We ran HSE06 on InGaS3 (R3c) and found that its theoretical widest band gap in the vicinity of the Fermi level is 1.439 eV and its theoretical energy of the lowest unoccupied state relative to the highest occupied state is 1.439 eV. Measurements on InGaS3 (P61) find a band gap of 2.73 eV (imaging spectroscopic ellipsometry).